How well do first-principles methods describe EuTe (Fm-3m)?

### C44
| source | value | notes |
|---|---|---|
| measured | 16.3 GPa | single crystal, 77.6 K, ultrasonic velocities |
| r2SCAN+rVV10 | 14.95 GPa | calculated |
| PET-OMat-S (machine-learned potential) | 14.68 GPa | calculated |
| PBEsol | 15.88 GPa | calculated |

### Density
| source | value | notes |
|---|---|---|
| measured | 6.48 g/cm³ | - |
| measured | 6.461 g/cm³ | - |
| measured | 6.45 g/cm³ | rock salt |
| PBEsol | 7.174 g/cm³ | calculated |

### Band gap
| source | value | notes |
|---|---|---|
| measured | 2.0 eV | 4f-5d, optical spectroscopy |
| measured | 2.06 eV | optical gap, 1.7 K, 4f-5d edge, optical spectroscopy |
| revPBE | 0.00 eV | calculated |
| PBE | 0.00 eV | calculated |
| PBEsol | 0.00 eV | calculated |
| r2SCAN+rVV10 | 0.00 eV | calculated |
| RPBE+U | 0.00 eV | calculated |
| LDA | 0.00 eV | calculated |
| PBEsol+U | 0.00 eV | calculated |
| r²SCAN | 0.00 eV | calculated |
| WC | 0.00 eV | calculated |
| SCAN | 0.00 eV | calculated |
| revPBE+U | 0.00 eV | calculated |
| r2SCAN+D4 | 0.00 eV | calculated |

### Formation energy
| source | value | notes |
|---|---|---|
| measured | -389.9 kJ/mol, or -2.021 eV/atom | formation enthalpy |
| MACE-MPA-0 (machine-learned potential) | -1.714 eV/atom | calculated |
| PBEsol | -1.704 eV/atom | calculated |
| PET-OMat-S (machine-learned potential) | -1.719 eV/atom | calculated |